| compound | space group | case | theory | remark | result | measured |
|---|---|---|---|---|---|---|
| Ca2O3V | Immm, orthorhombic | Cl on the O site (site 1 of 2), 1 in 24 | DFT (r2SCAN) | - | total spin magnetic moment of the cell 1 μ_B; maximum local spin moment 2.718 μ_B | - |
| V2MoFe | Fm-3m | - | DFT (PBEsol) | - | lowest Γ-point phonon frequency excluding acoustic modes (imaginary reported as negative) 228.8 cm-1 | - |
| InN4ScY2 | C2/m, monoclinic | neutral Y vacancy (site 2 of 2), 32-atom cell, from the pure elements | DFT (PBEsol) | doubtful: the cell isn't fully relaxed | ΔE_f 8.79 eV | - |
| Cs2F4V | I4/mmm, tetragonal | - | TASK | not the ground state | maximum local spin moment 2.786 μ_B | - |
| PbTe2Zn | - | neutral Te vacancy (next to 3 Pb) in a sheet, 36-atom cell | hybrid DFT (HSE06) | doubtful | conduction band minimum below the vacuum level 4.47 eV | - |
| Ni8Zr | I4/mmm, tetragonal | - | SevenNet-0 (machine-learned potential) | - | mean atomic volume 11.7 Å^3/atom | - |
| Ir2RhTe6 | C2/m, monoclinic | Sb on the Ir site, 1 in 12 | DFT (r2SCAN) | - | unit-cell edge length a 20.11 Å; lattice constant b 4.042 Å; length of lattice vector c 5.475 Å; average distance from the dopant site to its 6 nearest neighbors 2.929 Å; relative change in volume per atom 1.952 % | - |
| CaO8V4 | P1, triclinic | - | DFT (r2SCAN) | - | DOS within ~0.4 eV of E_F 0.286 states/eV per atom; spin polarization around the Fermi energy 99.82 %; maximum local spin moment 1.556 μ_B | - |
| BaScAuTe3 | P21/m | (010) surface, 13.0 Å film | hybrid DFT (HSE06) | - | E_vac − E_VBM 5.03 eV | - |
| (10-10)-oriented AgSc6Te2 surface | P-62m, hexagonal | 6.7 Å film | hybrid DFT (HSE06) | - | work function φ 3.18 eV | - |
| (11-20)-oriented AlGaZn2Zr2 surface | P-6m2, hexagonal | 8.5 Å film | hybrid DFT (HSE06) | - | DOS within ~0.2 eV of E_F 0.370 states/eV per atom | - |
| AlCs2FH4 | P4/mmm, tetragonal | - | DFT (LDA) | - | mean atomic volume 17.9 Å^3/atom | - |
| CaNi3Sr | P3m1, trigonal | - | DFT (PBEsol) | - | lowest Γ-point phonon frequency excluding acoustic modes (imaginary reported as negative) 59.40 cm-1 | - |
| namansilite (MnNaO6Si2) | - | - | DFT (r2SCAN) | - | maximum local spin moment 3.448 μ_B | - |
| PtRh2Y | C2/m, monoclinic | neutral Y vacancy (20-fold site), 36-atom cell | DFT (PBEsol) | - | DOS within ~0.4 eV of E_F 0.792 states/eV per atom | - |
| In2S4Zn | P-42m, tetragonal | - | hybrid DFT (HSE06) | - | direction-averaged hole mass m_h (harmonic mean) 0.524 m_e | - |
| (001)-oriented CuO8P2Zn2 surface | P-1, triclinic | 6.1 Å film | r2SCAN+D3(BJ) | - | net magnetization 0.08 Bohr magnetons per atom | - |
| chalcopyrite As2CdSi | - | Hf on the Cd site, 1 in 10 | r2SCAN+D3(BJ) | - | total spin magnetic moment of the cell 1.999 μ_B; maximum local spin moment 0.700 μ_B | - |
| Hf12ZrAl3 | P4/mmm | neutral C interstitial, 32-atom cell, from the pure elements | r2SCAN+SOC | doubtful: it includes the strain energy of another functional's geometry | ΔE_f -1.24 eV | - |
| CaRb2S4Zn2 | C2/m, monoclinic | - | hybrid DFT (HSE06) | - | calculated VBM–CBM gap 3.44 eV | - |
| NdNi2P2 | I4/mmm, tetragonal | - | DFT (PBEsol) | - | unit-cell edge length a 3.860 Å; length of lattice vector c 9.475 Å | a = 3.942, c = 9.461 Å |
| BiIn3Se | P2_1/m, monoclinic | - | DFT (PBEsol) | - | mean atomic volume 29.0 Å^3/atom | - |
| PdAuSb2 | P-3m1 | - | LDA+SOC | without LO-TO splitting | maximum zone-center phonon frequency (no LO-TO splitting) 191 cm-1 | - |
| K4O5Rh | I4, tetragonal | neutral interstitial Cu atom, 30-atom cell, from the pure elements | MACE-MPA-0+D3(BJ) (machine-learned potential) | - | ΔE_f 0.31 eV | - |